First-principles data

We ran MACE-MPA-0 (machine-learned potential) on ordered Ta1.5Nb0.5O5 in Pm and found that its cell volume per atom is 14 Å³/atom.

When CoNi3B2 in Fmm2 is calculated with PET-OMat-S (machine-learned potential), the cell volume per atom is 9 Å³/atom.

When Fe6PtNi in P-6m2 is calculated with LDA (remark: doubtful: it includes the strain energy of another functional's geometry), the E_form is 0.2 eV/atom.

When the (100) facet of TaVN in P4/nmm (7.6 Å thick film) is calculated with r²SCAN, the workfunction is 3.8 eV.

We ran PBE on CsRbGa2S4 in C2 and found that its cell volume per atom is 32 Å³/atom.

When the (100) facet of Ta5NbC6 in C2/m (14.2 Å thick film) is calculated with PBEsol, the workfunction is 4.2 eV.

We ran revPBE on GaAl2 in I4/mmm and found that its DOS near E_F (about ±0.2 eV) is 0.418 states/eV per atom.

When NbS2 in P-3m1 is calculated with LDA, the DOS near E_F (about ±0.2 eV) is 0.534 states/eV per atom and the average v_F is 4.938 10⁵ m/s.

We ran MACE-MPA-0 (machine-learned potential) on Y3FeCu in P63/m and found that its cell volume per atom is 23 Å³/atom.

When a sheet of MoSeTe in P3m1 (2 layers) is calculated with MS2 (remark: doubtful), the conduction band minimum below the vacuum level is 4.9 eV.

We ran PBEsol on Al3GaPAs2Sb in Cm and found that its E_form is -0.3 eV/atom.

As measured, Mo0.5W0.5Se2 (monolayer, P63/mmc) has an optical gap of 1.65 eV (monolayer, 12 K, photoluminescence). We ran HSE06 on WMoSe4 in P-6m2 and found that its calculated max. energy gap near E_F is 1.420 eV and its calculated gap between the highest occupied and lowest unoccupied levels is 1.420 eV.